| crystal | symmetry | theory | result | observed |
|---|---|---|---|---|
| BaYCuTe₃ | Cmcm, No. 63 | HSE06 | theoretical minimum direct energy gap 1.51 eV | - |
| BNH₂ | P3m1, No. 156 | the Bethe-Salpeter equation (on r²SCAN's bands) | BSE binding energy of the lowest singlet exciton 0.424 eV; energy separation from S1 to the first bright excitonic state 315 meV; exciton singlet–triplet splitting 28.3 meV | - |
| RbIn₂Ga₂P₂ | Immm, No. 71 | r2SCAN | theoretical energy band gap 0.00 eV | - |
| TiBe₁₂ | I4/mmm, No. 139 | r2SCAN | current spin polarization P (majority minus minority) 0.0 %; minimum directional plasma frequency 4.34 eV; max. eigenvalue of the ωp tensor 6.49 eV; ρλ figure of merit 12.4 10⁻¹⁶ Ω m²; resistivity scaling figure of merit ρλ (best axis) 8.0 10⁻¹⁶ Ω m²; highest ρλ among the transport axes 17.0 10⁻¹⁶ Ω m² | - |
| Sc₅Al₃ | P6₃/mcm, No. 193 | r2SCAN | E_form -0.34 eV per atom | - |
| α-PbO2-type GeO2 | Pbcn | r2SCAN | hole effective mass in the heaviest direction 12.691 m_0; energy separation between the highest and second-highest valence bands at the VBM k-point 0.15 eV | - |
| GaAlCl4 | I41/a | r²SCAN+D4 | density ρ 2.50 g cm⁻³; E_hull (compound itself excluded from the hull) 32 meV/atom | - |
| RbBS₄ | C2/c, No. 15 | r²SCAN+rVV10 | E_form -0.68 eV per atom | - |
| Ti₂CO₂ MXene | - | r²SCAN+rVV10 | total (electronic + ionic) dielectric constant 88.6 | - |
| Rb₆CdBr₈F₃₂ | P422, No. 89 | r²SCAN+rVV10 | E_form -1.67 eV per atom | - |
| BiAlTe | R-3m, No. 166 | r²SCAN+D4 | density ρ 5.80 g cm⁻³; E_hull (compound itself excluded from the hull) 45 meV/atom | - |
| BaCd₂ | Imma, No. 74 | rev-vdW-DF2 | net magnetization 0.00 μB per atom | - |
| Li₄Cu₃AlP₄ | P-43m, No. 215 | r2SCAN | atomic volume 14.4 A^3/atom | - |
| AgC4N3 | Ima2 | r²SCAN+D4 | E_form 0.50 eV per atom | - |
| RbY₂H₆ | I4/mmm, No. 139 | phonons alone in r²SCAN, at 300 K | electron MFP at 300 K from r²SCAN 8.0 nm | - |
| MgZn₂O₃ | Cmc2₁, No. 36 | HSE06 | theoretical energy band gap 3.41 eV | MgZn2O3 (alloy, P63mc): band gap 3.99 eV (film, optical transmission) |